Simulation summary

crystal & space group & functional & enthalpy of formation [eV/atom] & experiment \\
\hline
AgZn4Ga & C2/m & r²SCAN & 0.04 & - \\
orthorhombic Ag5SrTe4 & No. 71 & r2SCAN+rVV10 & -0.38 & - \\
monoclinic Pt2Ni3 & No. 11 & r²SCAN & -0.02 & - \\
hexagonal HfMgB4 & No. 191 & r²SCAN & -0.60 & - \\
triclinic ZrNi2Rb2Se4 & No. 2 & r²SCAN & -1.10 & - \\
monoclinic Nb3SbP6O24 & No. 7 & r²SCAN & -2.48 & - \\
C12H16CdN2O8 & C2/m & r2SCAN+rVV10 & -0.55 & - \\
hexagonal TiCo2Ge & No. 194 & r²SCAN & -0.34 & TiCo2Ge (Fm-3m): formation enthalpy = -237 kJ/mol (give or take 0.039, at 298 K, by direct synthesis calorimetry) \\
HfRuRhIn & F-43m & r²SCAN & -0.74 & - \\
monoclinic TcRb2Cl2F4 & No. 12 & r²SCAN & -2.43 & - \\
monoclinic C15H20O4 & No. 4 & r2SCAN+rVV10 & -0.30 & - \\
tetragonal Bi2PtRuZr2 & No. 122 & r²SCAN & -0.73 & - \\
orthorhombic Lu2PbS4 & No. 62 & r²SCAN & -1.86 & - \\
EuO & Fm-3m & r²SCAN & -3.03 & formation enthalpy = -592 kJ/mol (298 K) \\
rhombohedral CuCsH2 & No. 166 & r²SCAN & -0.13 & - \\
orthorhombic IrGdH3 & No. 63 & r²SCAN & -0.68 & - \\